trigonal ordered PbGe<sub>0.5</sub>Sn<sub>0.5</sub> (P3m1, trigonal); PET-OMat-S (machine-learned potential); cell volume per atom: 35.3 A^3/atom
monoclinic InGa<sub>5</sub>N<sub>6</sub> (Cm, monoclinic); DFT-PBEsol; cell volume per atom: 12.0 A^3/atom
orthorhombic Mo<sub>2</sub>RuCoSi<sub>2</sub> (Pmmm, orthorhombic); DFT-PBE; cell volume per atom: 15.5 A^3/atom
beta-dimagnesium silicide; DFT-PBE; cell volume per atom: 21.4 A^3/atom; vs measured: volume 21.34 Å³/atom (diffraction)
monoclinic ordered Si<sub>0.375</sub>Ge<sub>0.625</sub> (Pm, monoclinic); DFT-r2SCAN; cell volume per atom: 21.7 A^3/atom
orthorhombic KScZr<sub>2</sub>O<sub>6</sub> (Pmm2, orthorhombic), at a pressure of 6 GPa; PET-OMAD-S (machine-learned potential); cell volume per atom: 13.3 A^3/atom
Zr4C3N (R-3m); DFT-PBE; cell volume per atom: 12.9 A^3/atom
monoclinic WSSe (P2/m, monoclinic); rev-vdW-DF2; cell volume per atom: 19.3 A^3/atom
t-tellurium; DFT-PBE; cell volume per atom: 35.0 A^3/atom; vs measured: volume 33.94 Å³/atom (diffraction)
low quartz (silicon(IV) oxide), biaxial ε<sub>∥</sub> = -1%, (0001) plane; non-SCC DFTB (tight binding); cell volume per atom: 12.1 A^3/atom; vs measured: unstrained SiO2 (P3221): volume 12.55 Å³/atom (diffraction)
Li5TaO5 (C2/m); SevenNet-0 (machine-learned potential); cell volume per atom: 10.1 A^3/atom
monoclinic In<sub>6</sub>N<sub>5</sub>As (Cm, monoclinic); DFT-r2SCAN; cell volume per atom: 17.4 A^3/atom
trigonal In<sub>4</sub>TeSe<sub>2</sub>S (P3m1, trigonal), uniaxial [1-100] strain of -1.2%; PBE+D3(BJ); cell volume per atom: 29.7 A^3/atom
In2GaAl3N6 (P31m); DFT-PBE; cell volume per atom: 12.5 A^3/atom
monoclinic SnMoTe<sub>4</sub> (P2<sub>1</sub>/m, monoclinic), at a pressure of 2 GPa; PBE+D3(BJ); cell volume per atom: 25.8 A^3/atom
cubic Ti<sub>2</sub>NbPt (Fm-3m, cubic); PET-OMat-S (machine-learned potential); cell volume per atom: 16.1 A^3/atom
trigonal ordered Sn<sub>0.25</sub>Si<sub>0.25</sub>Ge<sub>0.5</sub> (P3m1, trigonal), uniaxial [1-100] strain of +3%; GFN1-xTB (tight binding); cell volume per atom: 25.8 A^3/atom
dhcp palladium, biaxial ε<sub>∥</sub> = +2%, (0001) plane; PET-OMat-S (machine-learned potential); cell volume per atom: 15.7 A^3/atom; vs measured: unstrained Pd (Fm-3m): volume 14.71 Å³/atom (diffraction)
trigonal ScCu<sub>2</sub>AlO<sub>4</sub> (P-3m1, trigonal); DFT-r2SCAN; cell volume per atom: 11.3 A^3/atom
hexagonal close-packed elemental rhodium; DFT-PBE; cell volume per atom: 14.1 A^3/atom; vs measured: Rh (Fm-3m): volume 13.75 Å³/atom (diffraction)
SnSi11 (Cm); MACE-MPA-0 (machine-learned potential); cell volume per atom: 23.1 A^3/atom
Ca4Fe6ReO16 (Fmm2); PBE+U; cell volume per atom: 17.5 A^3/atom
Al4HfZrC5 (R3m), -3% biaxial strain in the (0001) plane; SevenNet-l3i5 (machine-learned potential); cell volume per atom: 11.5 A^3/atom
monoclinic ordered Sn<sub>1.5</sub>Si<sub>1.5</sub>N<sub>4</sub> (Pm, monoclinic), biaxial ε<sub>∥</sub> = -1.2%, (010) plane; DFT-r2SCAN; cell volume per atom: 13.0 A^3/atom
hexagonal ErNiP (P6<sub>3</sub>/mmc, hexagonal); DFT-PBE; cell volume per atom: 16.5 A^3/atom
Li4PCl (R-3m), -3% biaxial strain in the (0001) plane; DFT-PBEsol; cell volume per atom: 16.9 A^3/atom
SnSi2Ge3 (Cm), Cm order with 50% unlike pairs; DFT-PBEsol; cell volume per atom: 23.6 A^3/atom
monoclinic SnHfSiO<sub>6</sub> (P2, monoclinic); DFT (LDA); cell volume per atom: 19.6 A^3/atom
monoclinic ordered Ta<sub>0.375</sub>Nb<sub>0.625</sub>N (Pm, monoclinic); PET-OMAD-S (machine-learned potential); cell volume per atom: 10.4 A^3/atom
tetragonal ordered Hf<sub>0.25</sub>Zr<sub>0.75</sub>O<sub>2</sub> (P-4m2, tetragonal); MACE-MPA-0 (machine-learned potential); cell volume per atom: 11.6 A^3/atom
cubic scandium digermanate (Fd-3m, cubic), biaxial ε<sub>∥</sub> = -1.6%, (111) plane; MACE-MPA-0 (machine-learned potential); cell volume per atom: 10.3 A^3/atom
tetragonal Hf<sub>2</sub>Ag (I4/mmm, tetragonal), at a pressure of 3 GPa; DFT-PBEsol; cell volume per atom: 19.4 A^3/atom